{"formula": "zincblende zinc sulfide", "sg": "F-43m, cubic", "case": "biaxial ε∥ = +1.5%, (001) plane", "xc": "HSE06@PBE", "calculated band gap Eg [eV]": 3.04, "experiment": "unstrained ZnS (zincblende, F-43m): band gap 3.7 eV (300 K)"}
{"formula": "SnSi9C2", "sg": "Cm, monoclinic", "case": "-3% axial strain in the [010] direction", "xc": "DFT (LDA)", "calculated band gap Eg [eV]": 0.00}
{"formula": "CdZnTe2", "sg": "P-4m2", "xc": "PBE+D2", "calculated band gap Eg [eV]": 0.72}
{"formula": "Rb2Cs2PCl", "sg": "R-3m, rhombohedral", "xc": "PBE+D3(BJ)", "remark": "doubtful: the gap is so narrow that the bands may be crossed or inverted", "calculated band gap Eg [eV]": 0.11}
{"formula": "AuIn8Sb", "sg": "C222, orthorhombic", "xc": "DFT-r2SCAN", "calculated band gap Eg [eV]": 0.00}
{"formula": "Li2HfMoO6", "sg": "R3, rhombohedral", "xc": "GW (G0W0 from PBE)", "calculated band gap Eg [eV]": 4.91}
{"formula": "ZnO", "sg": "F-43m", "xc": "DFT-PBE", "remark": "doubtful", "calculated band gap Eg [eV]": 0.62, "experiment": "band gap 3.27 eV (zinc blende)"}
{"formula": "Bi3SbSe3Te3", "sg": "R3m, rhombohedral", "case": "[11-20]–[1-100] shear strain: +4.5%", "xc": "HSE03", "calculated band gap Eg [eV]": 0.29}
{"formula": "Cd2TiSnO6", "sg": "R3", "xc": "DFT (LDA)", "calculated band gap Eg [eV]": 2.04}
{"formula": "nickel ditelluride", "sg": "P-3m1, trigonal", "case": "keeping the PdTe2 lattice", "xc": "DFT (LDA)", "calculated band gap Eg [eV]": 0.00, "experiment": "unstrained NiTe2 (P-3m1): band gap 0 eV (a metal, no gap)"}
{"formula": "Cd3SSe2", "sg": "R3, rhombohedral", "case": "biaxial ε∥ = +2%, (0001) plane", "xc": "HSE06@PBE", "calculated band gap Eg [eV]": 1.48}
{"formula": "KLaHf2O6", "sg": "P4/mmm, tetragonal", "xc": "PBE0", "calculated band gap Eg [eV]": 5.77}